compound; space group; case; functional; remark; result; measured
2H-MoSe2; P6_3/mmc; -; DD-r²SCANH; -; "calculated largest gap near E_F 1.319 eV; calculated energy of the lowest unoccupied state relative to the highest occupied state 1.319 eV"; band gap = 1.1 eV (n-type)
α-Ga4GeO8; C2/m; -; RS-DDH; -; "calculated largest gap near E_F 5.230 eV; calculated energy of the lowest unoccupied state relative to the highest occupied state 5.230 eV"; -
monoclinic ZnN6; C2; Bi-for-Zn substitution, 1-in-6 replacement; HSE06; doubtful; calculated largest gap near E_F 1.832 eV; -
trigonal RaAs2O6; P-31m; neutral As vacancy, calculated in a cell of 27 atoms; HSE06; -; "calculated largest gap near E_F 1.965 eV; calculated energy of the lowest unoccupied state relative to the highest occupied state 1.500 eV; net spin magnetization integrated over the cell 5 Bohr magnetons; maximum atom-resolved spin moment 0.689 Bohr magnetons"; -
SrFeO6I; P312; Te substituting for I, 1 in 6; HISS; "not the ground state; doubtful: the run may have ended in a false, metastable or unconverged electronic or spin state"; "calculated largest gap near E_F 3.190 eV; calculated energy of the lowest unoccupied state relative to the highest occupied state 0.000 eV"; -
SnGe7Si4; Pm; -; r2SCAN; -; "calculated largest gap near E_F 0.227 eV; calculated energy of the lowest unoccupied state relative to the highest occupied state 0.227 eV"; -
monoclinic ZnCdMgSe3; Cm; -; WC; -; "calculated largest gap near E_F 1.398 eV; calculated energy of the lowest unoccupied state relative to the highest occupied state 1.398 eV"; -
triclinic HgCd4S2Se3; P1; Te-for-S substitution (next to 4 Cd), 1-in-6 replacement; r²SCANh; -; "calculated largest gap near E_F 1.248 eV; calculated energy of the lowest unoccupied state relative to the highest occupied state 1.248 eV"; -
ilmenite-type NbLiO3; R-3; Sn-for-Li substitution, 1-in-8 replacement; DD-r²SCANH; -; "calculated largest gap near E_F 2.595 eV; calculated energy of the lowest unoccupied state relative to the highest occupied state 2.317 eV; net spin magnetization integrated over the cell 1 Bohr magnetons; maximum atom-resolved spin moment 0.498 Bohr magnetons"; undoped NbLiO3 (R3c): band gap = 3.76 eV (powder, diffuse reflectance)
ε-In2S3; -; -; TASK; -; "calculated largest gap near E_F 1.738 eV; calculated energy of the lowest unoccupied state relative to the highest occupied state 1.738 eV"; In2S3 (β, I41/amd): band gap = 2.0 eV
monoclinic YBaBSe4; P2_1/m; -; HSE06; -; "calculated largest gap near E_F 2.121 eV; calculated energy of the lowest unoccupied state relative to the highest occupied state 2.121 eV"; -
trigonal Cd2MgTe3; P3m1; P-for-Te substitution (site 5 of 6), 1-in-18 replacement; r2SCAN; -; "calculated largest gap near E_F 1.556 eV; calculated energy of the lowest unoccupied state relative to the highest occupied state 0.000 eV"; -
In2Ta2CO7; P1; far pair; HSE06; doubtful; calculated largest gap near E_F 1.715 eV; -
ScAs3S6; P21/m; O substituting for S (site 2 of 6), 1 in 24; r²SCAN+D3(BJ)-ATM; -; "calculated largest gap near E_F 0.840 eV; calculated energy of the lowest unoccupied state relative to the highest occupied state 0.840 eV"; -
zinc-blende InP; F-43m; -; rev-vdW-DF2; -; "calculated largest gap near E_F 0.462 eV; calculated energy of the lowest unoccupied state relative to the highest occupied state 0.462 eV"; band gap = 1.35 eV (300 K)
chalcopyrite AlAgS2; I-42d; -; N12-SX; -; "calculated largest gap near E_F 3.294 eV; calculated energy of the lowest unoccupied state relative to the highest occupied state 3.294 eV"; band gap = 3.13 eV (single crystal, room-temperature gap)